First-principles data

- alpha-cesium molybdate: r2SCAN meta-GGA electronic permittivity 2.72, ionic permittivity 4.60, refractive index 1.65, birefringence 0.013, reflectance below the gap 0.060, electronic polarisability 14.1 Å³ per formula unit
- In3 Se4 Y1 (R-3m, #166): r²SCAN+rVV10 rms displacement at 298 K (Y, c) 0.123 Å, rms displacement at 298 K (Y, perpendicular to c) 0.083 Å, rms displacement at 298 K (In, c) 0.191 Å, rms displacement at 298 K (In, perpendicular to c) 0.146 Å, rms displacement at 298 K (Se, c) 0.143 Å, rms displacement at 298 K (Se, perpendicular to c) 0.108 Å
- TiNb3O6 (R-3), at 600 K: r²SCAN+U median free path (heat carriers) 46 nm, median speed (heat carriers) 3.9 km/s, median lifetime (heat carriers) 11 ps
- Fe3O4 (Cmcm): r²SCAN+U percent change of axes for 1 percent of volume (a) 0.28, percent change of axes for 1 percent of volume (b) 0.31, percent change of axes for 1 percent of volume (c) 0.41
- Cd3Zn2TeSe4 (Imm2), holes: HSE06 with spin–orbit coupling Seebeck coefficient at 900 K (doping 1e+18 per cm³) 605 μV/K, Seebeck coefficient at 900 K (doping 1e+19 per cm³) 408 μV/K, Seebeck coefficient at 900 K (doping 1e+20 per cm³) 211 μV/K, Seebeck coefficient at 900 K (doping 1e+21 per cm³) 47 μV/K
- PbSeO3 (P21/m), electrons: HSE06 with spin–orbit coupling Seebeck coefficient at 300 K (doping 1e+18 per cm³) -448 μV/K, Seebeck coefficient at 300 K (doping 1e+19 per cm³) -255 μV/K, Seebeck coefficient at 300 K (doping 1e+20 per cm³) -94 μV/K, Seebeck coefficient at 300 K (doping 1e+21 per cm³) -33 μV/K
- Hg1 S3 Zn2 (Fdd2, #43), n-type carriers: HSE06 with spin–orbit coupling Seebeck coefficient at 900 K (doping 1e+18 per cm³) -417 μV/K, Seebeck coefficient at 900 K (doping 1e+19 per cm³) -227 μV/K, Seebeck coefficient at 900 K (doping 1e+20 per cm³) -82 μV/K
- Bi2 Ca1 O6 Zr1 (R3, #146), n-type carriers: r²SCAN with spin–orbit coupling Seebeck coefficient at 900 K (doping 1e+18 per cm³) -716 μV/K, Seebeck coefficient at 900 K (doping 1e+19 per cm³) -518 μV/K, Seebeck coefficient at 900 K (doping 1e+20 per cm³) -321 μV/K, Seebeck coefficient at 900 K (doping 1e+21 per cm³) -135 μV/K
- full-Heusler Fe2NbAl: r2SCAN meta-GGA electronic permittivity 31.6, ionic permittivity 25.9, refractive index 5.62, birefringence 0.000, reflectance below the gap 0.487, electronic polarisability 11.0 Å³ per formula unit
- MgHgTe2 (P3m1): r²SCAN+rVV10 highest phonon frequency 272 cm-1, highest longitudinal phonon frequency at gamma 270 cm-1, mean phonon frequency 121 cm-1, Debye temperature of the mean phonon frequency 233 K, widest phonon gap 93 cm-1, zero point energy 22.5 meV/atom
- Au3 F8 (P21/c, #14), temperature: 300 K: r²SCAN+rVV10 frequency below which heat is carried in 100 nm grains (50%) 34 cm-1, frequency below which heat is carried in 100 nm grains (90%) 122 cm-1
- Li1 O2 Tb1 (Pnma, #62), temperature: 300 K: r2SCAN meta-GGA frequency below which heat is carried (50%) 53 cm-1, frequency below which heat is carried (90%) 156 cm-1
- F6 Pd1 Rb2 (P63mc, #186): r2SCAN meta-GGA mean on site force constant (Rb) 35 N/m, mean on site force constant (Pd) 806 N/m, mean on site force constant (F) 136 N/m
- ordered ZnSe0.8S0.2 (R3m, #160): r2SCAN meta-GGA electron Frohlich coupling 0.413, electron polaron binding 14 meV, electron polaron mass 0.15 m_e, hole Frohlich coupling 0.898, hole polaron binding 30 meV, mean longitudinal polar phonon 33 meV
- TiIrZnAl (F-43m): r2SCAN meta-GGA (remark: signs depend on the cell's orientation) piezoelectric strain coefficient (d14) 4.7 pC/N
- Ba3 Nb4 O12 (Im-3m, #229): r2SCAN meta-GGA electron phonon coupling lambda 0.23, three lowest branches share of lambda 3 %, superconducting temperature 0.00 K, superconducting temperature anisotropic 0.00 K, Sommerfeld coefficient with phonon enhancement 11 mJ/(K² mol of formula units), states of both spins at Fermi level 0.20 per eV per atom
- O3-sodium chromite (R-3m, #166): r²SCAN+U and HSE06 static permittivity 8
- Ni2FeAsO6 (R3), at 300 K: r²SCAN+U lattice thermal conductivity 15 W/(m K), isotopically pure lattice thermal conductivity 15 W/(m K), lattice thermal conductivity in 100 nm grains 8.3 W/(m K), lattice thermal diffusivity 4.7 mm²/s, isochoric heat capacity 3.16 MJ/(m³ K), heat capacity weighted anharmonic linewidth percent of frequency 1.3
- cobalt sulfarsenide (Pmn21, #31): r2SCAN meta-GGA mean phonon frequency 267 cm-1, Debye temperature of the mean phonon frequency 511 K, widest phonon gap 0 cm-1, zero point energy 49.6 meV/atom, isochoric specific heat at 298 K 0.390 J/(g K)
- O7 P2 Te1 (P-1, #2): r²SCAN+rVV10 vibrational free energy (50 K) 93 meV/atom, vibrational free energy (100 K) 91 meV/atom, vibrational free energy (200 K) 83 meV/atom, vibrational free energy (298 K) 69 meV/atom, vibrational free energy (600 K) -6 meV/atom, vibrational free energy (1000 K) -156 meV/atom
- BaPbGeO4 (P212121): r2SCAN meta-GGA isochoric specific heat at 298 K 0.295 J/(g K)
- beta-magnesium pyrophosphate: r2SCAN meta-GGA electron Frohlich coupling 2.58, electron polaron binding 191 meV, electron polaron mass 0.79 m_e, hole Frohlich coupling 6.16, mean longitudinal polar phonon 72 meV
- zircon-type lutetium phosphate: r2SCAN meta-GGA highest phonon frequency 1193 cm-1, highest longitudinal phonon frequency at gamma 1193 cm-1, mean phonon frequency 482 cm-1, Debye temperature of the mean phonon frequency 924 K, widest phonon gap 302 cm-1, zero point energy 89.6 meV/atom; vs observed: Debye temperature = 495 K (as a Hill average, from the elastic constants)
- ordered In0.25Ga0.75N (P3m1, #156): r2SCAN meta-GGA rms displacement along one axis at 0 K (In) 0.034 Å, rms displacement along one axis at 0 K (Ga) 0.036 Å, rms displacement along one axis at 0 K (N) 0.050 Å